DFT results

Formula, Symmetry, Case, lab value, Theory, Result
CaBe₂As₂, P3̄m1, -, -, AFQMC on cohesion (with the RPA's size correction), cohesive energy from auxiliary-field quantum Monte Carlo 3.70 eV per atom; correlation fraction of the cohesive energy (E_coh^corr/E_coh) 37 %
Zr4MoC5, I4/m, -, -, r2SCAN, heat of formation -0.77 eV per atom
KMg₂AlTe₄, I4̄2m, -, -, r²SCAN+rVV10, density 3.90 g/cm^3; energy above the lowest-energy combination of other phases 79 meV per atom; cohesive energy 3.20 eV per atom
rock-salt SrO, Fm3̄m, -, -, HSEsol, magnetic moment 0.00 Bohr magnetons per atom
CaFeO2Cl, C2/m, -, volume 16.21 Å³/atom (diffraction), PBE, volume 16.5 A^3/atom
GeAs2Te4, R3m, -, -, vdW-DF3-opt2, heat of formation 0.03 eV per atom
BPH₃F₅, P1̄, -, -, r²SCAN+D4, magnetic moment 0.00 Bohr magnetons per atom
WReB₄, Pmm2, -, -, r2SCAN, volume 9.3 A^3/atom
Fe₇Co₄Si₅, I4̄2m, -, -, r2SCAN, calculated band gap 0.00 eV
L10 FePt, P4/mmm, "double counting: fixed, kelvin: 600", -, "PBEsol+DMFT at 600 K with a fixed double counting, paramagnetic", band gap of the paramagnetic state from DMFT 0.0 eV; largest long-lived local moment along one axis in paramagnetic DMFT 2.7 Bohr magnetons; largest single-axis instantaneous local moment from dynamical mean-field theory 2.87 Bohr magnetons
LiAgGa₂S₄, I4̄, -, -, HSEsol, calculated minimum vertical gap between the valence and conduction bands 3.20 eV; density 3.92 g/cm^3; energy above the lowest-energy combination of other phases -3 meV per atom
Li2NiMnO4, Imma, -, -, r²SCAN+U, magnetic moment 0.12 Bohr magnetons per atom
(H2O2)(Cl2)2, C2, -, -, r²SCAN+D4, volume 17.5 A^3/atom
NaMnO2, Pmmn, -, -, r²SCAN+U, G-modulus 70.8 GPa
HfSbNS, P1̄, -, -, PBE, calculated minimum vertical gap between the valence and conduction bands 1.00 eV
Tl₂O₃, C2/m, -, Tl2O3 (Ia-3): volume 14.61 Å³/atom (diffraction), r2SCAN, volume 15.1 A^3/atom
SrEuMgH6, P3m1, -, -, r²SCAN+rVV10, heat of formation -0.56 eV per atom
CeAgSb₂, P4/nmm, -, -, PBE, density 7.98 g/cm^3; energy above the lowest-energy combination of other phases -77 meV per atom; cohesive energy 3.74 eV per atom; density of states at the Fermi level 1.59 per eV per atom
K₃BeF₅, I4/mcm, -, -, HSE06, calculated minimum vertical gap between the valence and conduction bands 8.64 eV
LiCuF₄, P2₁/c, -, -, r2SCAN, proportion of fluorine p states at the valence band edge 82 %
CsK₂Cd₃P₃, P6₃/mcm, -, -, r2SCAN, density 3.97 g/cm^3; energy above the lowest-energy combination of other phases 23 meV per atom; cohesive energy 2.21 eV per atom
zinc-blende AlP, F4̄3m, -, -, DD-r²SCANH, offset of the lowest direct gap above the band gap computed with DD-r²SCANH 2.02 eV
cubic Cs₂TiI₆, -, -, -, r²SCAN+rVV10, density 4.78 g/cm^3; energy above the lowest-energy combination of other phases -60 meV per atom; cohesive energy 3.00 eV per atom
Na3SbS3, R3m, -, -, PBE, heat of formation -0.80 eV per atom